Experiment gives CdTe (F-43m) a band gap of 1.44 eV. Calculations on zinc-blende CdTe with HSE06@PBE yield a theoretical lowest direct bandgap of 1.449 eV.
Calculations on tetragonal Pb3ZrTi2O9 [P4mm, #99] (+1.5% biaxial strain in the (001) plane) with DFT (LDA) yield a theoretical lowest direct bandgap of 2.377 eV.
Experimentally, unstrained SiC (3C, F-43m) has a smallest direct gap of 6.0 eV (298 K). With HSE06@PBE, we obtain for 3C-SiC [F-43m, #216] (+1% biaxial strain in the (001) plane, other dimensions held) a theoretical lowest direct bandgap of 5.723 eV.
Calculations on orthorhombic AlPb2TaO6 [Pmm2, #25] (on the lattice of ScPb2TaO6) with mBJ yield a theoretical lowest direct bandgap of 3.585 eV.
Calculations on orthorhombic LiBiTeO6 [Imma, #74] (+1.5% biaxial strain in the (001) plane) with DFT-HSE06 yield a theoretical lowest direct bandgap of 1.486 eV.
Calculations on WMo3S8 [P-6m2] with HSEsol yield a theoretical lowest direct bandgap of 1.958 eV.
With PBE0, we obtain for orthorhombic Ti2N2O [Cmc21, #36] (-2% biaxial strain in the (100) plane) a theoretical lowest direct bandgap of 4.122 eV.
With PBE+D3, we obtain for monoclinic MgZnSi2N4 [P21, #4] (-0.8% uniaxial strain along [100]) a theoretical lowest direct bandgap of 4.166 eV.
Calculations on trigonal InGaSeS [P3m1, #156] with r2SCAN+D4 yield a theoretical lowest direct bandgap of 1.009 eV.
Calculations on Sn2CO2 [I-4m2] with DFT (LDA) (remark: doubtful: the gap is so narrow that the bands may be crossed or inverted) yield a theoretical lowest direct bandgap of 0.076 eV.
With RPBE, we obtain for CdMg3S2Se2 [P3m1] (at 8 GPa) a theoretical lowest direct bandgap of 2.145 eV.
Calculations on monoclinic BiSbS3 [Cm, #8] with DFT-HSE06 yield a theoretical lowest direct bandgap of 1.242 eV.
With rev-vdW-DF2, we obtain for hexagonal PbZnS2 [P-6m2, #187] a theoretical lowest direct bandgap of 0.546 eV.
Calculations on orthorhombic W2TeMoO12 [Pmmm, #47] with DFT (LDA) (remark: doubtful: the gap is so narrow that the bands may be crossed or inverted) yield a theoretical lowest direct bandgap of 0.252 eV.
Calculations on trigonal WMoSeTe3 [P3m1, #156] (+2.4% biaxial strain in the (0001) plane) with PBE0@PBE yield a theoretical lowest direct bandgap of 1.681 eV.
With DFT-HSE06, we obtain for trigonal Al2BP3 [P3m1, #156] (on the lattice of Ga2BP3) a theoretical lowest direct bandgap of 2.103 eV.